compound & symmetry & case & method & remark & result & expt. \\
\hline
orthorhombic PrLuSe₃ & #63 & - & r2SCANh & 4f levels left out & calculated smallest direct gap 1.72 eV & - \\
cubic perovskite potassium trifluoromanganate & #221 & - & rVV10 & - & G_iso 28.1 GPa; isotropic Young's modulus 74.3 GPa; ν_iso 0.321; elastic stiffness c11 120 GPa; elastic stiffness c12 43.7 GPa; elastic stiffness c13 43.7 GPa & shear modulus = 30.96 GPa (cubic perovskite, 298 K, Hill average of single-crystal elastic constants, ultrasonic pulse), Poisson's ratio = 0.294 (cubic perovskite, 298 K, Hill average of single-crystal elastic constants, ultrasonic pulse), C11 = 114.6 GPa (perovskite, single crystal, 298 K, Brillouin light scattering), C12 = 40.5 GPa (perovskite, single crystal, 298 K, Brillouin light scattering) \\
InTe & Fm-3m & - & rev-vdW-DF2 & - & unit-cell parameter a 6.240 Å & a = 6.154 Å (NaCl type, metastable, retained from high pressure, X-ray powder diffraction) \\
orthorhombic bismuth selenide iodide & #62 & - & B3LYP & it relaxed far from the starting structure & calculated smallest direct gap 2.71 eV & BiSeI (Pnma): smallest direct gap = 1.39 eV (film, room-temperature photoluminescence peak) \\
pyrochlore KOs₂O₆ & - & - & PBE+D3 & - & unit-cell parameter a 10.141 Å & a = 10.099 Å (β-pyrochlore) \\
galaxite (manganese(II) aluminate) & - & - & AM05 & - & elastic stiffness c33 265 GPa; elastic stiffness c44 91.6 GPa; elastic stiffness c66 91.6 GPa & C44 = 124.9 GPa (single crystal, Brillouin scattering) \\
zinc-blende CdTe & F-43m & - & revTPSS & - & mean atomic volume 35.1 Å³/atom & volume = 34.01 Å³/atom (diffraction) \\
CsCl-type TmCd & #221 & - & OFR2 & - & longitudinal sound velocity 3.40 km s⁻¹; shear-wave speed 1.82 km s⁻¹; Debye temperature (Θ_D) 205 K & - \\
BaGd2ZnO5 & Pnma & - & HSEsol & - & mean atomic volume 13.9 Å³/atom & volume = 14.34 Å³/atom (diffraction) \\
Ba2BiInS5 & Cmc21 & on the r2SCAN+rVV10 structure & QSGW & - & calculated bandgap energy 2.98 eV & band gap = 1.55 eV (UV-vis-NIR optical absorption) \\
1T-titanium(IV) selenide & #164 & - & LAK & - & heat of formation -1.19 eV atom⁻¹ & - \\
tetragonal bismuth oxyselenide & #139 & using the r²SCAN-relaxed structure & HSE06, changed by as much as spin-orbit coupling changes the semilocal one & - & calculated bandgap energy 0.84 eV & - \\
orthorhombic Re₃B & #63 & - & BEEF-vdW & - & mean atomic volume 12.5 Å³/atom & volume = 12.21 Å³/atom (diffraction) \\
orthorhombic rubidium tetrachlorocuprate(II) & #64 & - & revPBE+D3 & - & mean atomic volume 28.7 Å³/atom & volume = 28.70 Å³/atom (diffraction) \\
scheelite-type hafnium germanate & - & - & revPBE & - & G_iso 83.6 GPa; isotropic Young's modulus 220 GPa; ν_iso 0.315; elastic stiffness c11 382 GPa; elastic stiffness c12 156 GPa; elastic stiffness c13 118 GPa & - \\
α-MoO3 & Pnma & - & r2SCAN+rVV10 & without LO-TO splitting & ω_max(Γ) 1058 1/cm & highest zone-centre phonon = 992 cm⁻¹ (alpha, orthorhombic layered, 300 K, micro-Raman) \\
A15 Nb₃Pb & #223 & - & HSE06 & - & total magnetic moment per atom 0.25 Bohr magnetons per atom & - \\
B33 ZrNi & Cmcm & - & BLYP & - & unit-cell parameter a 3.373 Å; b-axis lattice constant 10.102 Å; c-axis lattice parameter 4.095 Å & a = 3.262, b = 9.972, c = 4.103 Å (orthorhombic Cmcm, 300 K, powder XRD, on the paper's own axes) \\
monoclinic Na₂CdGe₂Se₆ & #9 & - & optB88-vdW & - & calculated smallest direct gap 1.25 eV & - \\
SmAlO3 & Pnma & - & r2SCAN+rVV10 & 4f levels left out & calculated smallest direct gap 5.09 eV & - \\
zinc-blende copper monofluoride & - & - & LDA & - & unit-cell parameter a 4.666 Å & - \\
triclinic zinc molybdenum oxide & - & - & HSE06+D3 & D3 may have made this false & calculated smallest direct gap 5.35 eV & optical gap = 3.96 eV (roughly, as the cut-off of a 2 mm thickness, at an unstated temperature, by optical transmission, on a single crystal) \\
ZnAl2O4 spinel & Fd-3m & on the r2SCAN structure & r2SCAN0 & - & calculated smallest direct gap 7.18 eV & - \\
CsErZnTe3 & Cmcm & on the r2SCAN+rVV10 structure & DD-RSH-CAM & 4f levels left out & calculated bandgap energy 2.44 eV & band gap = 2.12 eV (orthorhombic, approximate) \\